Computed values

DFT-r2SCAN run on hexagonal ZrAl (P-6m2, no. 187), (11-20)-oriented surface, film 6.1 angstroms in thickness finished: WF = 3.04 eV
SCAN run on monoclinic CrCsAs2Te7 (C2, no. 5) (remark: doubtful) finished: electron effective mass m* = 0.26 mₑ
DFT-r2SCAN run on rhombohedral ordered Mg0.5Hg0.5S (R3m, no. 160) finished: max. Γ phonon freq. (computed cell) = 333.4 cm⁻¹
DFT (LDA) run on MnP-type NiSi (Pnma, no. 62), (001)-oriented surface, film 5.5 angstroms in thickness finished: density of electronic states g(E) within roughly 0.2 eV on either side of the Fermi level = 0.564 states/eV per atom
DFT-PBE run on WMo (Cmmm) finished: volume per atom = 15.9 Å^3/atom
PET-OMat-S (machine-learned potential) run on rutile VO2 (P42/mnm), (100) surface, 9.1 Å film finished: surface energy per unit area = 1.02 J/m2
HSE06@PBE run on orthorhombic Zn3SSe2 (Cmc21, no. 36), (100)-oriented surface, film 5.9 angstroms in thickness finished: calculated smallest direct gap = 3.557 eV
DFT-PBEsol run on PdNiGe (P4/nmm), (001) surface, 12.4 Å film finished: WF = 4.45 eV
WC run on orthorhombic CuIrGe2 (Pnnm, no. 58), (010)-oriented surface, film 13.1 angstroms in thickness (remark: doubtful: it includes the strain energy of another functional's geometry) finished: surface energy per unit area = 1.31 J/m2
revTPSS run on Cd2Al3InO8 (R-3m) (remark: doubtful: it includes the strain energy of another functional's geometry) finished: alloy formation enthalpy from the Fd-3m parent compounds CdIn2O4 and CdAl2O4 = 16.55 meV/atom
DFT-r2SCAN run on triclinic Al3Na7O8 (P-1, no. 2), neutral missing sodium atom (site 7 of 7), simulation box of 36 atoms finished: cell spin magnetic moment = 1 μ_B, largest atomic spin magnetic moment = 0.168 μ_B
SevenNet-0 (machine-learned potential) run on monoclinic Ti2Zr2NbHfN6 (Pm, no. 6), zirconium-site tin (site 1 of 2), 1 of 4 replaced finished: substitution energy E_sub = 5.85 eV
WC run on ZnAg3, film with its surfaces parallel to the (111) planes, ≈9-Å-thick layer finished: WF = 4.69 eV
SevenNet-0 (machine-learned potential) run on rhombohedral Ta2AgNa3Sb2O12 (R3, no. 146) finished: G_VRH = 76.09 GPa, Young's modulus E in the Hill approximation = 194.6 GPa, max. Γ phonon freq. (computed cell) = 852.0 cm⁻¹, alloy formation enthalpy from the R-3 parent compounds Ag2TaSbO6 and Na2TaSbO6 = -0.299 meV/atom, Poisson's ratio νH in the Hill approximation = 0.279, polycrystalline longitudinal elastic wave velocity vl = 6.103 km s⁻¹
DFT-PBE run on trigonal Hg2CdS3 (P3m1, no. 156), cadmium-site indium, 1 of 4 replaced (remark: doubtful) finished: substitution energy E_sub = 0.26 eV
DFT-PBEsol run on monoclinic V2Hf2CN3 (C2/m, no. 12) finished: elastic Debye temperature θD = 594.0 K
DFT-r2SCAN run on Co2GeSi (P21), (001) surface, 9.1 Å film (remark: doubtful: it includes the strain energy of another functional's geometry) finished: surface energy per unit area = 2.03 J/m2
DFT (LDA) run on alpha-quartz SiO2 (P3121), (0001) surface, 9.1 Å film (remark: doubtful: it includes the strain energy of another functional's geometry) finished: surface energy per unit area = 2.48 J/m2 [experimental value: SiO2 (quartz, P3121): mean surface energy = 0.78 J/m² (powder)]
DFT-PBE run on Ti, (11-20) film, about 9 Å thick, with Nb for the outermost Ti finished: density of electronic states g(E) within roughly 0.2 eV on either side of the Fermi level = 1.627 states/eV per atom
DFT-PBE run on rhombohedral InAuSeTe (R3m, no. 160), (11-20)-oriented surface, film 6.8 angstroms in thickness finished: mean nearest-neighbor separation = 2.652 Å, separation of the film's two opposite outermost atomic planes = 5.350 Å, shortest interatomic contact = 2.615 Å
DFT-PBE run on rhombohedral ordered Sc0.8Al0.2N (R-3m, no. 166), neutral missing scandium atom (site 2 of 2), simulation box of 40 atoms finished: average outward displacement of the defect's nearest neighbors = 0.117 Å, largest atomic shift in the host crystal = 0.120 Å
DFT-PBEsol run on GaAlN2, (11-20) film, about 8 Å thick, with In for the outermost Ga finished: calculated VBM–CBM gap = 1.37 eV
DFT-PBEsol run on PtPd3Te4, film with its surfaces parallel to the (10-10) planes, ≈7-Å-thick layer finished: WF = 4.69 eV
DFT-r2SCAN run on Ru2Rh (C2/c), (001) surface, 10.6 Å film (remark: doubtful: it includes the strain energy of another functional's geometry) finished: surface energy per unit area = 2.62 J/m2
MEAM (force field) run on face-centered cubic Cu, (111)-oriented surface, film 12.6 angstroms in thickness finished: surface energy per unit area = 1.17 J/m2 [experimental value: Cu (Fm-3m): mean surface energy = 1.75 J/m² (in ultra high vacuum or helium)]
bond-order (force field) run on trigonal Zn2CdTe3 (P3m1, no. 156), (11-20)-oriented surface, film 8.9 angstroms in thickness finished: surface energy per unit area = 0.65 J/m2
DFT-PBEsol run on rock salt PbTe, (001)-oriented surface, film 9.7 angstroms in thickness finished: electron affinity = 3.78 eV [experimental value: PbTe (Fm-3m): electron affinity = 4.7 eV]
DFT-PBE run on HfZrN2 (C2/m), C substituting for N (next to 3 Hf and 3 Zr), 25% C finished: density of electronic states g(E) within roughly 0.4 eV on either side of the Fermi level = 0.283 states/eV per atom
PET-OMat-S (machine-learned potential) run on rhombohedral Mo2WNb2 (R-3m, no. 166), (0001)-oriented surface, film 13.8 angstroms in thickness finished: surface energy per unit area = 3.13 J/m2
DFT-PBE run on W2C (P-31m), neutral C interstitial, 27-atom cell, C-rich (remark: doubtful: it includes the strain energy of another functional's geometry) finished: formation enthalpy = 1.20 eV
PET-OMat-S (machine-learned potential) run on tetragonal NbTaHfC3 (I4mm, no. 107) (remark: without LO-TO splitting) finished: top zone-centre optical mode = 624 cm⁻¹
HSE06@PBE run on wurtzite GaP, (11-20)-oriented surface, film 9.6 angstroms in thickness finished: calculated smallest direct gap = 2.580 eV [experimental value: GaP (P63mc): band gap = 2.19 eV (nanostructure, film, 10 K, photoluminescence excitation)]